First-principles data

With DFT (PBEsol), we obtain for Fe3La2Ru3Si4 [P2/m, #10] (under uniaxial strain of -1% in the [010] direction) (remark: doubtful) a strain energy of 0.932 meV atom⁻¹.

Calculations on GeO8Ti3 [Cm, #8] (biaxial ε∥ = +1.5%, (100) plane) with rigid-ion Morse (force field) yield a strain energy of 4.888 meV atom⁻¹ and a mean in-plane stress σ∥ (positive = tensile) of 4.634 GPa.

Experimentally, BaF4Mg (Cmc21) has a refractive index of 1.467 (at 532 nm, along c). Calculations on BaF4Mg [P4/mmm, #123] with DFT (PBE) yield a min. optical phonon freq. at Γ (imag. as negative) of -132.7 cm-1, an average electronic part of the relative permittivity of 2.343, a direction-averaged n(0) of 1.531 and a ne − no of 0.026.

Calculations on Cd3Se2SnTe2 [Pm, #6] (lattice fixed to that of SnGe3Se2Te2) with DFT-LDA yield an electronic density of states near the Fermi level (within about 0.2 eV) of 0.246 states/eV per atom.

With DFT (PBE), we obtain for O4TiV [C2/c, #15] a cell volume per atom of 10 Å³/atom.

Calculations on AlBNP [P3m1] with HSE06@PBE yield a computed electronic band gap of 2.1 eV.

With DFT (PBEsol), we obtain for Ga2InN3 [I-4m2, #119] an elastic Debye temperature θD of 508.3 K.

With LDA (VWN), we obtain for HfZrS4 [P21/m] a computed electronic band gap of 0.8 eV.

With SevenNet-0+D3(BJ) (machine-learned potential), we obtain for HfO8Zr3 [I-42m, #121] a cell volume per atom of 11 Å³/atom.

Calculations on Fe4Ge7Hf4 [I4/mmm, #139] with DFT (PBE) yield an a-axis lattice constant of 13.36 Å and a c lattice constant of 5.139 Å.

Calculations on zinc-blende BeSe with r2SCAN meta-GGA yield a cell volume per atom of 17 Å³/atom.

Calculations on Ca3O6W [R-3, #148] (biaxial ε∥ = -2%, (0001) plane) with r2SCAN+rVV10 yield a computed min. direct gap of 3.725 eV.

With vdW-DF, we obtain for S4Se4SiSn3 [P-3m1, #164] (remark: doubtful: the gap is so narrow that the bands may be inverted) a direction-averaged hole mass mh (harmonic mean) of 0.588 m_e.

Measurements on YNbO4 (C2/c) find a volume of 12.36 Å³/atom (diffraction). Calculations on YNbO4 [P21/c] with MACE-MPA-0 (machine-learned potential) yield a cell volume per atom of 14 Å³/atom.

Calculations on EuGe2-type BaSi2 ([11-20], [0001] shear strain component = +3%) with PBE+D3 yield an electronic density of states near the Fermi level (within about 0.2 eV) of 0.266 states/eV per atom, a strain energy of 3.555 meV atom⁻¹ and a tangential stress of 1.494 GPa.

With rSCAN, we obtain for MoN2V [P-3m1, #164] (under uniaxial strain of +2% in the [0001] direction) an electronic density of states near the Fermi level (within about 0.2 eV) of 0.488 states/eV per atom and a Fermi-surface average of vF of 4.916 10⁵ m/s.

When unstrained GaN (zincblende, F-43m) is measured, the electron mass is 0.15 m_e (band edge). With rev-vdW-DF2, we obtain for cubic GaN (biaxial ε∥ = +3%, (110) plane) an average electron effective mass of 0.10 m_e.

With HSE06 hybrid DFT, we obtain for CdCuO6Sn2 [R3, #146] a computed electronic band gap of 0.0 eV.

Experiment gives unstrained GaLaO3 (orthorhombic perovskite, Pnma) a band gap of 4.4 eV. Calculations on rhombohedral perovskite GaLaO3 (under uniaxial strain of +1.5% in the [0001] direction) with HSE06 hybrid DFT yield a computed min. direct gap of 5.172 eV.

With DFT (PBEsol), we obtain for AsGa4P3 [Amm2, #38] (under uniaxial strain of +0.75% in the [100] direction) (remark: doubtful) a total (electronic + ionic) dielectric constant of 13.

Calculations on CHf3N3Zr [Pmm2, #25] (biaxial ε∥ = -2%, (001) plane) with DFT (PBE) yield a cell volume per atom of 12 Å³/atom.

Calculations on ZrSi2C3 [P63mc] with PET-MAD-S 1.6 (machine-learned potential) yield a heat of formation of -0.1 eV per atom.

Calculations on Cl4Cs6O [R-3c, #167] (under uniaxial strain of -0.8% in the [11-20] direction) with DFT (PBEsol) yield a strain energy of 0.128 meV atom⁻¹ and a uniaxial stress σ (positive in tension) of -0.139 GPa.

With DFT (PBE), we obtain for C2SiZr [P3m1, #156] a C33 of 347.9 GPa, a C44 of 4.43 GPa and a νH of 0.397.

Calculations on Cs2GeI6Pb [Fm-3m, #225] (biaxial ε∥ = +2%, (001) plane) with DFT (PBEsol) yield a direction-averaged hole mass mh (harmonic mean) of 0.087 m_e, a strain energy of 5.175 meV atom⁻¹ and a mean in-plane stress σ∥ (positive = tensile) of 0.891 GPa.

With DFT (PBEsol), we obtain for a two-dimensional crystal of S4Se2Sn3 (+0.5% in-plane biaxial strain) (remark: doubtful) an average electron effective mass of 0.34 m_e.

Calculations on Cd2O7Ta2 [Fd-3m, #227] with HSE06@PBE yield a computed min. direct gap of 4.108 eV.

With DFT (PBEsol), we obtain for a two-dimensional crystal of SSeTi (uniaxially strained in-plane by -1.2%, normal to a shortest lattice vector) an electronic density of states near the Fermi level (within about 0.2 eV) of 0.225 states/eV per atom, a strain energy of 1.181 meV atom⁻¹ and a uniaxial membrane stress (negative in compression) of -0.860 N/m.

With DFT (PBEsol), we obtain for As3N5 [Imm2, #44] (biaxial ε∥ = +1.2%, (100) plane) an average electron effective mass of 0.24 m_e.

With PET-OMat-S (machine-learned potential), we obtain for a two-dimensional crystal of SSe5Ta3 a heat of formation of -0.9 eV per atom.

With HSE06 hybrid DFT, we obtain for cubic I3PbRb [Pm-3m, #221] a computed electronic band gap of 1.9 eV.

Calculations on Mg6O7Zn [R-3m, #166] (under uniaxial strain of +0.8% in the [0001] direction) with DFT (PBE) yield a direction-averaged hole mass mh (harmonic mean) of 1.619 m_e, a strain energy of 0.549 meV atom⁻¹ and a uniaxial stress σ (positive in tension) of 2.475 GPa.